* GaP, slab cut parallel to the (11$\bar{2}$0) plane, ≈8 Å thick, P → Sb substitution at the outermost P sites: r2SCAN+rVV10 VBM depth below vacuum 5.22 eV
* NaTl-type LiZn (space group Fd-3m), (111) surface, 10.5 Å film: PBEsol surface formation energy 1.55 J/m²
* β-Si3N4 (space group P63/m): PBEsol cell volume per atom 10.5 Å³/atom [lab value: volume 10.40 Å³/atom (295 K, diffraction)]
* Ga$_{6}$P$_{3}$SbAs$_{2}$ (space group C2, monoclinic): PET-OMAD-S (machine-learned potential) cell volume per atom 22.2 Å³/atom
* BiSbSTe2 (space group R3m), Pb substituting for Sb, 1 in 7: PBE+D3(BJ) substitution energy E$_{sub}$ 0.03 eV
* Ru$_{2}$Ba$_{3}$LiO$_{9}$ (space group P6$_{3}$/mmc, hexagonal), neutral v$_{\mathrm{O}}$ center (6-fold site), supercell of 30 atoms: HSEsol (remark: not the ground state) net spin magnetic moment per cell 10 Bohr magnetons, maximum local spin moment 1.517 Bohr magnetons
* chalcopyrite AlCuS$_{2}$(1 1 0) surface, slab thickness = 3.7 Å: PBE (remark: doubtful: it includes the strain energy of another functional's geometry) surface formation energy 0.38 J/m²
* TaBiInSbO$_{8}$ (space group Cm, monoclinic): PBE (remark: doubtful: it includes the strain energy of another functional's geometry) E$_{mix}$ (ref. Bi$_{2}$TaSbO$_{8}$ and In$_{2}$TaSbO$_{8}$, both Cm) 16.41 meV per atom
* Ag$_{3}$AsS$_{4}$ (space group P$\bar{4}$3m, cubic), neutral As$_{\mathrm{S}}$ center, 32-atom supercell, referenced to the pure elements: LDA (remark: doubtful: it includes the strain energy of another functional's geometry) formation energy E$_{f}$ 1.15 eV
* ZnHg$_{3}$Cd$_{2}$Te$_{6}$ (space group Cm, monoclinic): LDA K$_{0}$ 47 GPa
* ReTiSi (space group P$\bar{6}$2m, hexagonal), neutral v$_{\mathrm{Ti}}$ center, supercell of 27 atoms: WC mean density of states in a window of roughly ±0.4 eV centred on E$_{F}$ 0.508 states/eV per atom
* HfScN2 (space group P4/mmm): PBEsol cell volume per atom 11.2 Å³/atom
* Fe$_{2}$Mn(0 0 1) surface (space group Fmmm, orthorhombic), slab thickness = 11.9 Å: PBE net magnetic moment μ 1.77 μB/atom
* FePtNi (space group P3m1): SevenNet-l3i5 (machine-learned potential) cell volume per atom 12.6 Å³/atom
* Al$_{2}$Ga$_{3}$InP$_{6}$ (space group Pmm2, orthorhombic): PBEsol cell length a 3.902 Å, unit-cell edge length b 11.71 Å, lattice parameter c 5.523 Å
* ordered Al$_{0.75}$In$_{0.25}$Sb$_{0.75}$As$_{0.25}$ (space group R3m, rhombohedral): MACE-MPA-0 (machine-learned potential) K$_{0}$ 51 GPa
* WMoSi4 (space group C2/m): PBE min. optical phonon freq. at Γ (imag. as negative) 154.0 cm^-1
* ordered Na$_{0.5}$Li$_{3.5}$B$_{2}$O$_{5}$ (space group P1, triclinic): PBE cell volume per atom 9.8 Å³/atom
* Zr$_{5}$HfN$_{6}$ (space group Pmmm, orthorhombic), O$_{\mathrm{N}}$ center (site 4 of 4), 1 of 12 replaced: PBE (remark: doubtful: it includes the strain energy of another functional's geometry) substitution energy E$_{sub}$ -1.46 eV
* GaCu$_{2}$Sr(11$\bar{2}$0) surface (space group R$\bar{3}$m, rhombohedral), slab thickness = 4.2 Å: r2SCAN vacuum work function 3.25 eV
* orthorhombic ZnSiN$_{2}$(1 0 0) surface (space group Pna2$_{1}$, orthorhombic), slab thickness = 5.2 Å: MACE-MPA-0 (machine-learned potential) surface formation energy 1.68 J/m²
* AlIn$_{2}$N$_{3}$ (space group P3m1, trigonal): r2SCAN computed maximum gap around the Fermi energy 0.692 eV, computed HOMO-LUMO energy gap ΔE$_{HL}$ 0.692 eV
* ordered InTe$_{0.5}$Se$_{0.5}$ (space group P3m1, trigonal), two-dimensional structure, 1-layer-thick film: rev-vdW-DF2 (remark: doubtful) VBM depth below vacuum 5.82 eV
* ordered Cd$_{0.125}$Zn$_{0.875}$S (space group P3m1, trigonal), P$_{\mathrm{S}}$ center (site 3 of 8), 12.5% P substitution: HSE06+D3(BJ) computed HOMO-LUMO energy gap ΔE$_{HL}$ 0.000 eV
* AgLiH$_{3}$ (space group R3c, rhombohedral): PBE cell length a 4.994 Å, lattice parameter c 13.30 Å, crystallographic density D$_{x}$ 4.087 g/cc, average nearest-neighbor distance ⟨d$_{NN}$⟩ 1.917 Å, closest atom–atom distance 1.857 Å
* TiGeSi(1 1 0) surface (space group F222, orthorhombic), slab thickness = 8.4 Å: r2SCAN vacuum work function 4.00 eV
* monoclinic GaInO$_{3}$ (space group C2/m, monoclinic): HSE06@PBE computed bandgap energy 2.73 eV [lab value: band gap 3.3 eV (β-Ga2O3 type, approximate)]
* In5GaTe2Se4 (space group Cm), sheet, 1 layer: PBE+D3(BJ) computed bandgap energy 1.08 eV
* ordered W$_{0.8}$Mo$_{0.2}$N (space group Amm2, orthorhombic), Zr$_{\mathrm{W}}$ center (site 3 of 4), 25% Zr substitution: r2SCAN mean density of states in a window of roughly ±0.4 eV centred on E$_{F}$ 0.406 states/eV per atom
* diamond cubic Si (space group Fd$\bar{3}$m, cubic), neutral v$_{\mathrm{Si}}$ center, 32-atom supercell, referenced to the pure elements: SCC-DFTB (tight binding) (remark: doubtful) formation energy E$_{f}$ 4.49 eV [lab value: Si (Fd-3m): vacancy formation energy 3.6 eV (error 0.2 eV)]
* ordered YSc$_{0.5}$Al$_{0.5}$N$_{2}$ (space group R3m, rhombohedral): PBE enthalpy of formation -1.45 eV per atom
* TaSi4C5 (space group Imm2): PBEsol cell length a 3.108 Å, unit-cell edge length b 15.96 Å, lattice parameter c 4.439 Å